First-principles data

We ran DFT (PBEsol) on Ti2NbMo3N6 [No. 146] and found that its intrinsic resistivity at 300 K is 26.4 uOhm cm.
We ran DFT (r2SCAN) on HfTi2GeO8 [No. 71] and found that its lowest Γ-point phonon frequency excluding acoustic modes (imaginary reported as negative) is 31.92 1/cm.
We ran MACE-MPA-0 (machine-learned potential) on Rb4Se3S [P3m1] and found that its bulk modulus is 15 GPa.
We ran DFT (PBEsol) on NiRh2 [I4/mmm] and found that its bulk modulus is 272 GPa.
We ran r2SCAN+D3(BJ)+SOC on Mg2RuGa3 [R-3m] (-2% biaxial strain in the (0001) plane) and found that its average volume per atom is 15.6 A^3/atom.
We ran DFT (PBEsol) on Ca3GaN [No. 221] (remark: doubtful: two programs disagree under PBEsol) and found that its intrinsic resistivity at 300 K is 44.1 uOhm cm.
We ran DFT (r2SCAN) on CaIrGa3 [No. 107] and found that its intrinsic resistivity at 300 K is 26.1 uOhm cm.
When CaMgAl [Imma] is calculated with OFR2, the average volume per atom is 23.7 A^3/atom.
When V4CrMn [No. 123] is calculated with HSEsol, the lowest Γ-point phonon frequency excluding acoustic modes (imaginary reported as negative) is 65.59 1/cm.
When MgAgAs-type TiPtGe (+1% strain applied along the [001] axis) is calculated with hybrid DFT (HSE06), the ρ is 10.02 g cm⁻³, the average nearest-neighbour interatomic distance is 2.571 Å, the shortest Pt–neighbor distance in the first coordination shell is 2.571 Å, the first-shell Pt bond distance (max.) is 2.571 Å and the average transverse strain is -0.370 %.
We ran MACE-MPA-0+D3(BJ) (machine-learned potential) on Cu2TlGaSe4 [No. 121] and found that its bulk modulus is 59 GPa.
We ran SevenNet-0 (machine-learned potential) on Li2HgGeTe4 [No. 121] and found that its second-order elastic constant C44 is 7.10 GPa, its Poisson's ratio (Voigt–Reuss–Hill average) is 0.354, its longitudinal sound velocity vl (polycrystalline) is 2.510 km/s, its transverse wave speed cT in a polycrystalline solid is 1.194 km/s and its θD from elastic constants is 126.2 K.
When VSb2 [No. 140] (-2% biaxial strain parallel to (110)) is calculated with hybrid DFT (HSE06) (remark: without LO-TO splitting), the maximum zone-center phonon frequency (no LO-TO splitting) is 290 1/cm.
We ran DFT (PBEsol) on BaNi2As2 [No. 164] and found that its intrinsic resistivity at 300 K is 19.7 uOhm cm. Measurements on BaNi2As2 (I4/mmm) find a resistivity of 70 μΩ cm (in the basal plane, 295 K, four-probe).
When CsSrCO3F [P-6m2] (+1.5% biaxial strain in the (11-20) plane) is calculated with r2SCAN+D3(BJ)-ATM, the static εr is 6.7.
We ran DFT (r2SCAN) on Sr4PbS5 [No. 139] and found that its hole effective mass mh* harmonically averaged over directions is 0.262 mₑ.